First-principles data

HSE predicts that an ultrathin sheet of Y2Te2Se has an E_vac − E_CBM of 4.8 eV. PW91 predicts that KInOSe (Pmm2) has a near-Fermi-level density of states (DOS, window half-width ≈ 0.4 eV) of 0.140 states/eV per atom. GGA-PBEsol gives AgAu (P3m1) (4 + 4 superlattice) (remark: doubtful) a near-Fermi-level density of states (DOS, window half-width ≈ 0.4 eV) of 0.278 states/eV per atom. LDA predicts that an ultrathin sheet of Hf2N2IBr (remark: doubtful) has an E_vac − E_CBM of 4.6 eV. rev-vdW-DF2 predicts that an ultrathin sheet of Si3H has a calculated min. direct gap of 1.429 eV. GGA-PBEsol predicts that MnFeNi2 (I4/mmm, tetragonal) has a net spin moment of 1.8 Bohr magnetons per atom. GGA-PBEsol gives TaNbRe2 (C2/m) a near-Fermi-level density of states (DOS, window half-width ≈ 0.4 eV) of 0.570 states/eV per atom. GGA-PBEsol gives HfMoV2O8 (C222, orthorhombic) ((1,1) superlattice) a density ρ of 5.832 g/cm³, a nearest-neighbor distance averaged over all atoms of 1.941 Å, a lattice parameter along the a axis of 5.461 Å, a b lattice parameter of 9.647 Å, a c-axis length of 5.452 Å and an average distance between Mo and its 6 nearest neighbours of 1.944 Å. PBEsol+D3 predicts that a sheet of BiInSeTe2 (two layers, turned 180°, Te over Se) has a calculated energy band gap of 0.3 eV. rigid-ion Morse (force field) gives cubic BaZrO3 (Pm-3m, cubic) an atomic volume of 15 Å^3/atom. In the lab, it shows a volume of 14.73 Å³/atom (diffraction). LDA gives MoWSi2C4 (P3m1, trigonal) ((1,1) superlattice) a near-Fermi-level density of states (DOS, window half-width ≈ 0.4 eV) of 0.409 states/eV per atom. GGA-PBEsol gives LiAg (R-3m, rhombohedral) ((1,1) superlattice) a density ρ of 6.060 g/cm³, a nearest-neighbor distance averaged over all atoms of 2.776 Å, a lattice parameter along the a axis of 2.850 Å, a c-axis length of 13.42 Å, an average distance between Li and its 12 nearest neighbours of 2.813 Å and an average distance between Ag and its 12 nearest neighbours of 2.813 Å. Experimentally, LiAg (CsCl type, Pm-3m) has a density of 5.99 g/cm³. r²SCAN predicts that Fe4Co2AgAu (Pmmm, orthorhombic) ((1,1) superlattice) has a net spin moment of 1.9 Bohr magnetons per atom. SCAN predicts that CoNiGeSi (Pm, monoclinic) ((2,2) superlattice) (remark: doubtful: it includes the strain energy of another functional's geometry) has a ΔEf of -0.4 eV per atom. rVV10 predicts that TaNbS2Te2 (P3m1, trigonal) (remark: doubtful: the average over energy may be far from the value at the Fermi level itself, and can even change the other way) has a near-Fermi-level density of states (DOS, window half-width ≈ 0.4 eV) of 0.743 states/eV per atom. GGA-PBEsol predicts that AuAgSn2 (Pmma, orthorhombic) has a ΔEf of -0.1 eV per atom. r²SCAN predicts that an ultrathin sheet of NbSe2 has a WF of 5.6 eV. PET-OMAD-S (machine-learned potential) predicts that Al3Ga3Sb2As4 (Pc, monoclinic) ((2,2) superlattice) has an atomic volume of 25 Å^3/atom. LDA predicts that an ultrathin sheet of CdI2 (bilayer, 0° twist, I over deeper-lying I) has an ionisation energy of 6.3 eV. GGA-PBE gives NbWSeSTe2 (P3m1, trigonal) ((2,2) superlattice) (remark: doubtful) a near-Fermi-level density of states (DOS, window half-width ≈ 0.4 eV) of 0.466 states/eV per atom. GGA-PBE predicts that Hf2Zr2NbVN6 (P3m1, trigonal) ((1,1) superlattice) (remark: not the ground state) has a ΔEf of -1.4 eV per atom. r²SCAN gives an ultrathin sheet of ZrS2 an ionisation energy of 6.7 eV. TPSS predicts that NbMoAs2 (P2_1/m, monoclinic) has a near-Fermi-level density of states (DOS, window half-width ≈ 0.4 eV) of 0.558 states/eV per atom. GGA-PBEsol predicts that Nb6GaSb (Pm-3, cubic) ((1,1) superlattice) (remark: doubtful: it includes the strain energy of another functional's geometry) has a ΔEf of -0.2 eV per atom. HSE predicts that an ultrathin sheet of BiSbTe3 (2L, θ = 180°, Te atop Te) has a calculated energy band gap of 1.0 eV. GGA-PBE gives AgCuNiSn (Pm, monoclinic) a near-Fermi-level density of states (DOS, window half-width ≈ 0.4 eV) of 0.439 states/eV per atom. MACE-MPA-0 (machine-learned potential) gives AlGaNP (Pm, monoclinic) ((1,1) superlattice) an atomic volume of 16 Å^3/atom. LDA gives an ultrathin sheet of GeBiSbTe4 (bilayer, 0° twist, Te atop Te) (remark: doubtful: the gap is so narrow that the bands may be crossed or inverted) a calculated min. direct gap of 0.281 eV. PET-MAD-S 1.6 (machine-learned potential) predicts that TaWMo4 (Cmme, orthorhombic) ((2,2) superlattice) has a bulk modulus B0 of 184 GPa. GGA-PBEsol predicts that TaVCo6 (Cmmm) (1 + 1 superlattice) has a near-Fermi-level density of states (DOS, window half-width ≈ 0.4 eV) of 1.178 states/eV per atom, a spin polarization ratio near the Fermi energy of -28.80 % and a largest local spin magnetic moment μ_spin of 0.950 μB. rVV10 gives an ultrathin sheet of CrSe2 (bilayer, 0° twist, Se over deeper-lying Se) a calculated energy band gap of 0.0 eV. HSE predicts that a sheet of Sb2SeTe2 (two layers, turned 180°, Se over Sb) (remark: doubtful) has an ionisation energy of 4.6 eV.